Calculated properties

Crystal, Symmetry, measured, Theory, Result
Ga2ZnPdBa, I-4m2, -, r²SCAN, "CIELAB lightness L* 79; CIELAB a* 4; CIELAB b* (+ yellow, − blue) 5; C* (CIELAB color) 7"
Co3Zr2Ge, R-3m, -, r²SCAN, per-atom electron population of the occupied Ge(4p) states 3.1; DOS-weighted average of E − EF over occupied Ge 4p states -4.15 eV
Ba2O(OH)2, C2/m, -, r²SCAN, mean atomic volume 15.3 A^3/atom
SnCsI2Cl, Cm, -, HSE06, theoretical smallest direct gap 0.70 eV; theoretical Eg (with SOC) 0.42 eV; theoretical direct band gap with SOC 0.43 eV
AlGaNa2S4, I-4, -, r²SCAN, Al–S nearest-neighbor distance 2.26 Å; Ga–S nearest-neighbor distance 2.28 Å; Na–S nearest-neighbor distance 2.77 Å
BiYO3, C2/m, -, r²SCAN, VB1–VB2 splitting 0.29 eV
VNaO2, C2/m, "ordered moment = 0.98 μB (powder, for V)", HSE06, maximum absolute local magnetic moment on V (atomic-sphere integration) 1.53 Bohr magnetons
Tc2MnRbO8, P-3, -, r²SCAN, Mn 3d projected DOS at the Fermi level (states/eV per Mn atom) 0.42; Tc 4d projected DOS at the Fermi level (states/eV per Tc atom) 1.35; O 2p projected DOS at the Fermi level (states/eV per O atom) 0.28
Rb2FrSb, Fm-3m, -, r2SCAN+rVV10 shifted to the HSE06 gap, optical absorption coefficient for vertical transitions at a wavelength of 589 nm 16 per μm; η_max of an ideal 0.5 μm thick solar cell (direct transitions only) 28.4 %
TiCrAl, Amm2, -, r²SCAN, theoretical VBM–CBM gap 0.00 eV
TiHf5, Imm2, -, r²SCAN, (ρλ)_max (worst transport axis) 20.3 ×10⁻¹⁶ Ω m²; degree of spin polarization of the current -4 %
ZnPt3Sr2Ge4, P-4m2, -, r²SCAN, unscreened plasma frequency 4.90 eV; rms Fermi velocity ⟨v_F²⟩^(1/2) 6.72 ×10⁵ m/s; interconnect figure of merit ρλ 14.4 ×10⁻¹⁶ Ω m²; smallest principal plasma frequency 3.59 eV; maximum Drude plasma frequency 5.44 eV; product of bulk resistivity and mean free path (ρ0λ) along the optimal axis 11.8 ×10⁻¹⁶ Ω m²
IrRuBa3NaO9, P6_3mc, -, r²SCAN, mean atomic volume 14.5 A^3/atom
IrRh4Cr, Cmmm, -, r²SCAN, slope of ln(magnetic moment) vs. ln(volume) 2.69; bulk modulus 261 GPa
Y8GeSb4Se3, R-3m, -, r2SCAN+rVV10, per-atom electron population of the occupied Sb(5s) states 1.5; DOS-weighted average of E − EF over occupied Sb 5s states -9.71 eV; per-atom electron population of the occupied Sb(5p) states 3.9; DOS-weighted average of E − EF over occupied Sb 5p states -2.77 eV; per-atom electron population of the occupied Se(4p) states 4.7; DOS-weighted average of E − EF over occupied Se 4p states -4.82 eV
Zn5LiF12, Cmmm, -, HSE06, theoretical VBM–CBM gap 0.00 eV
Pd12In3Sn, P4/mmm, -, r²SCAN, average interband contribution to Im(ε) in the 800–2500 nm range 30
La3Ni2Cu9, Immm, -, r²SCAN, DOS at EF 0.40 per eV per atom
BiIrTe, P213, -, r²SCAN, electron DOS effective mass 1.1 m0; effective DOS Nc (T = 300 K) 3e+19 cm^-3; energy offset of the second conduction band from the first 0.00 eV; mh 0.29 m0; valence-band density-of-states effective mass 1.7 m0; effective valence band density of states (300 K) 5.5e+19 cm^-3
GaAu2Mg3Ca2, Cm, -, r²SCAN, formation energy per atom -0.55 eV per atom
W2Y2O9, P-1, -, r2SCAN with spin–orbit coupling, SOC-induced valence-band spin splitting 0.00 meV; valence-band linear Rashba/Dresselhaus spin-splitting coefficient 0.00 eV Å; conduction-band spin splitting 0.00 meV; spin-splitting strength α in the conduction band 0.00 eV Å
BaTi6O12, P-1, -, r2SCAN+U, K0 125 GPa
SrLaBi2S6, P21/c, -, r2SCAN+rVV10, average Bader volume of Sr 19.4 Å3; average Bader volume of La 20.2 Å3; average Bader volume of Bi 22.4 Å3; average Bader volume of S 27.3 Å3
Ca2B5, C2/c, -, r²SCAN, unscreened Drude ħω_p 2.04 eV; smallest principal Drude plasma energy ħω_p 1.62 eV; lowest bulk plasmon energy 1.31 eV; transparency bandwidth above the plasmon resonance 0.00 eV; solar absorptance αs (opaque) 60 %; visible light transmission (VLT) through a 10 nm film 41 %